Crystal & Space group & System & Functional & Result & expt. \\
\hline
trigonal Au$_{2}$BiCa$_{2}$Sb & P3m1, No. 156 & - & r2SCAN & total magnetic moment per atom 0.00 μ_B/atom & - \\
ScAl3C3 & P63/mmc & - & r2SCAN & calculated band-gap energy 0.28 eV & - \\
orthorhombic ordered Rb$_{0.5}$Li$_{0.5}$Cl & Cmcm, No. 63 & - & r2SCAN & theoretical density 2.53 g/cm³; ΔE vs. competing phases -4 meV per atom; cohesive energy per atom 3.39 eV per atom & - \\
hexagonal NiPSr & P6$_{3}$/mmc, No. 194 & - & r2SCAN & volume per atom 19.8 Å^3/atom & - \\
monoclinic F$_{6}$Li$_{2}$Zr & C2/c, No. 15 & - & r2SCAN & volume per atom 10.7 Å^3/atom & F6Li2Zr (P-31m): volume = 11.09 Å³/atom (diffraction) \\
monoclinic Li$_{2}$O$_{3}$Pb & C2/c, No. 15 & - & r2SCAN & r2SCAN electronic dielectric constant 4.85 & - \\
tetragonal FPRaZn & P4/nmm, No. 129 & - & r2SCAN & total magnetic moment per atom 0.00 μ_B/atom & - \\
monoclinic BaSi$_{6}$ & C2/m, No. 12 & - & r2SCAN+rVV10 & enthalpy of formation -0.13 eV per atom & - \\
trigonal BaS$_{2}$Sn$_{2}$ & P-3m1, No. 164 & - & r2SCAN+rVV10 & volume per atom 34.4 Å^3/atom & - \\
cubic O$_{2}$Pa & Fm-3m, No. 225 & - & r2SCAN & total magnetic moment per atom 0.00 μ_B/atom & - \\
Ta2O5 & C2/m & temperature: 300 & r2SCAN & wave-like tunneling fraction of the lattice thermal conductivity at 300 K from the Boltzmann transport equation with r2SCAN 4 %; τ$_{4ph}$⁻¹/τ$_{tot}$⁻¹ for heat-carrying modes (r2SCAN-BTE, T = 300 K) 11 % & - \\
trigonal Li$_{2}$N$_{2}$Si & P-3m1, No. 164 & - & HSE06 & total magnetic moment per atom 0.00 μ_B/atom & - \\
SrHgSi & P63/mmc & - & r2SCAN & theoretical density 6.68 g/cm³; ΔE vs. competing phases 11 meV per atom; cohesive energy per atom 2.80 eV per atom; total DOS at the Fermi energy 0.19 per eV per atom & - \\
Hg2Pt3O8 & P63/mmc & - & r2SCAN & total magnetic moment per atom 0.00 μ_B/atom & - \\
tetragonal CuSeTl & P4/nmm, No. 129 & - & HSE06 & total magnetic moment per atom 0.00 μ_B/atom & - \\
SrAg2GeS4 & I-42m & - & r2SCAN & calculated Kane energy parameter of the lowest vertical band-to-band transition 0.00 eV; calculated optical absorption edge minus bandgap 1.55 eV & - \\
K2CdSnS4 & P2/m & - & PET-OMAD & temperature derivative of pressure at constant volume and 300 K from a machine-learned interatomic potential 2.53 MPa/K & - \\
orthorhombic Ni$_{2}$SnY$_{2}$ & Immm, No. 71 & - & r2SCAN & theoretical density 6.93 g/cm³; ΔE vs. competing phases 19 meV per atom; cohesive energy per atom 4.75 eV per atom; total DOS at the Fermi energy 0.67 per eV per atom & - \\
orthorhombic AuBr & Cmme, No. 67 & - & r2SCAN & m*$_{DOS}$,e 0.64 m0; electron effective mass in the lightest direction 0.46 m0; largest principal value of the conduction-band effective mass tensor 1.10 m0; interband spacing to the next-higher band at the electron band edge 1.42 eV; hole density-of-states effective mass 0.60 m0; lowest hole effective mass in any crystal direction 0.33 m0 & - \\
trigonal CsNa$_{2}$O$_{4}$Ta & P3$_{1}$21, No. 152 & - & r2SCAN & total magnetic moment per atom 0.00 μ_B/atom & - \\
ZrGeTe3Se & Pnma & - & r2SCAN+rVV10 & theoretical density 5.68 g/cm³; cohesive energy per atom 4.04 eV per atom & - \\
monoclinic GeLi$_{2}$MgO$_{4}$ & C2/m, No. 12 & - & PBEsol & high-frequency dielectric constant 3.62; min ω$_{opt}$(Γ) 111 cm^-1; max. Gamma-point phonon frequency (incl. LO/TO splitting) 750 cm^-1; zero-frequency birefringence 2.68; frequency of the softest polar mode 148 cm^-1 & - \\
triclinic Cd$_{6}$O$_{20}$TeTi$_{6}$ & P1, No. 1 & - & HSE06 & calculated smallest direct band-gap energy E$_{g}$,dir 3.94 eV; calculated band gap with SOC 3.89 eV & - \\
rhombohedral Ag$_{7}$Ca$_{3}$Ga$_{2}$ & R-3m, No. 166 & - & r2SCAN & enthalpy of formation -0.25 eV per atom & - \\